First-principles data

Calculations on tetragonal ordered Cd0.25Hg0.5Zn0.25Te (space group I-4) (+0.8% (001) biaxial strain) with SevenNet-l3i5 (machine-learned potential) yield a cell volume per atom of 35 Å^3/atom.
Measurements on unstrained Nb3Au2 (I4/mmm) find a volume of 17.34 Å³/atom (diffraction). Calculations on tetragonal intermetallic Nb3Au2 (space group I4/mmm) (uniaxial strain ∥ [001]: -1.5%) with OFR2 yield a cell volume per atom of 17 Å^3/atom.
With PET-OMat-S+D3(BJ) (machine-learned potential), we obtain for orthorhombic ClGeH3 (space group Cmc21) a cell volume per atom of 16 Å^3/atom.
When MgInBr3 (Pnma) is measured, the volume is 28.69 Å³/atom (diffraction). Calculations on MgInBr3 (space group Pnma) with LDA yield a cell volume per atom of 27 Å^3/atom.
Calculations on monoclinic gold rhodium sulfide (AuRhS2) (space group P2/c) with PBEsol yield a cell volume per atom of 18 Å^3/atom.
Calculations on 2H-YCuO2 (space group P63/mmc) (-3% biaxial strain in the (0001) plane) with HSE06 yield a cell volume per atom of 15 Å^3/atom.
Calculations on monoclinic FeS2Se2W (space group C2/m) with r2SCAN+rVV10 yield a cell volume per atom of 19 Å^3/atom.
Experiment gives C14H10N4O4 (P-1) a volume of 10.53 Å³/atom (298 K, diffraction). Calculations on triclinic C14H10N4O4 (space group P-1) with rVV10 yield a cell volume per atom of 10 Å^3/atom.
Calculations on PbMgSeTe (space group P2/m) with vdW-DF2 yield a cell volume per atom of 31 Å^3/atom.
With r2SCAN, we obtain for orthorhombic CuS2SeSrY (space group Cmcm) a cell volume per atom of 23 Å^3/atom.
With PBEsol, we obtain for tetragonal ordered GaAs0.2Sb0.8 (space group I-4) (+1.5% (110) biaxial strain) a cell volume per atom of 28 Å^3/atom.
With r2SCAN, we obtain for cubic intermetallic MgTaRh2 (space group Fm-3m) a cell volume per atom of 15 Å^3/atom.
With MACE-MPA-0 (machine-learned potential), we obtain for ZrMoWO8 (space group Cm) (remark: doubtful: it relaxed to a cell whose proportions differ from the given one's by over 8%) a cell volume per atom of 19 Å^3/atom.
With PBEsol, we obtain for tetragonal cobalt platinum nickel silicide (CoPtNi2Si4) (space group I4mm) (-1.2% (001) biaxial strain) a cell volume per atom of 12 Å^3/atom.
With PBEsol, we obtain for monoclinic silver cadmium aluminum selenide (AgCd2AlSe4) (space group Cm) a cell volume per atom of 26 Å^3/atom.
With vdW-DF-C09, we obtain for Y4CdAuZn2 (space group Pmm2) a cell volume per atom of 22 Å^3/atom.